DFT results

Formula	Space group	Case	experiment	Method	Remark	Result
As3Ca2Rh4Ti	P-4m2, No. 115	lead-for-arsenic substitution (4-fold site), on 1 of 9 sublattice sites	-	r²SCAN+rVV10	-	electronic density of states near the Fermi level (within about 0.4 eV) 0.600 states/eV per atom
Pb6S4SeTe	Cm, No. 8	bromine-for-sulfur substitution (site 4 of 4), on 1 of 12 sublattice sites	-	HSE06	doubtful: it includes the strain energy of another functional's geometry	substitution energy E_sub 0.08 eV
GeMnZr	-	(001) slab, ca. 14 Å thick, in the ordered crystal's own setting	-	HSEsol	-	calculated bandgap energy 0.00 eV
tetragonal AlPt3	P4/mbm, No. 127	gold-for-platinum substitution (site 2 of 3), on 1 of 24 sublattice sites	-	TM	doubtful: it includes the strain energy of another functional's geometry	substitution energy E_sub 0.51 eV
HfPd2PtTe8	P3m1, No. 156	-	-	PBEsol	-	electronic density of states near the Fermi level (within about 0.4 eV) 0.438 states/eV per atom
Si10TaV2W2	I4/mmm, No. 139	germanium-for-silicon substitution (next to 5 Si, 4 V and 1 W), Ge doping level: 10%	-	PBEsol	-	electronic density of states near the Fermi level (within about 0.4 eV) 0.284 states/eV per atom
SrGaTaO5	C2/c	(010) surface, 9.2 Å film	-	MACE-MPA-0+D3(BJ) (machine-learned potential)	-	surface energy per unit area 2.27 J m-2
Al2O3	Pbcn, No. 60	vanadium-for-aluminum substitution, V doping level: 6.25%	undoped Al2O3 (R-3c): band gap = 8.8 eV	TPSSh	-	calculated width of the largest electronic gap close to E_F 2.247 eV; calculated energy separation between the highest filled and lowest empty states 2.247 eV; net spin magnetisation per cell 2 μ_B; maximum local spin moment 1.819 μ_B
Pb2Se3Sn	Cmmm, No. 65	-	-	r2SCAN	-	a-axis length 6.137 Å; cell parameter along the b axis 18.34 Å; c-axis lattice parameter 6.135 Å; density ρ 7.408 g/cc; mean nearest-neighbour (NN) spacing 3.033 Å; closest atom–atom distance 2.989 Å
CuHf4Rh	P4/mmm, No. 123	neutral hafnium monovacancy (next to 4 Cu and 9 Hf), 24-atom supercell, referenced to the pure elements	-	PBEsol	-	formation energy E_f 3.35 eV
C2HfTi3	P-3m1, No. 164	neutral titanium monovacancy, 36-atom supercell, referenced to the pure elements	-	HSE06	doubtful: it includes the strain energy of another functional's geometry	formation energy E_f 4.60 eV
BiSeSn	P3m1, No. 156	-	-	HSE06	-	calculated width of the largest electronic gap close to E_F 0.203 eV; calculated energy separation between the highest filled and lowest empty states 0.203 eV
CMg12Se11	R3, No. 146	dopants far apart	-	HSE06	-	calculated width of the largest electronic gap close to E_F 1.414 eV; calculated energy separation between the highest filled and lowest empty states 0.018 eV; net spin magnetisation per cell 4 μ_B; maximum local spin moment 1.254 μ_B
AsS2	C2	sheet, 3 layers	-	rVV10	-	cleaving energy 0.40 J m-2
ScZrP2	R-3m	(11-20) surface, 3.7 Å film	-	r²SCAN+SOC	doubtful	electronic density of states near the Fermi level (within about 0.2 eV) 0.491 states/eV per atom
AgBa2NRh	P4/mmm, No. 123	gold-for-silver substitution, on 1 of 6 sublattice sites	-	HSE06	-	substitution energy E_sub -0.90 eV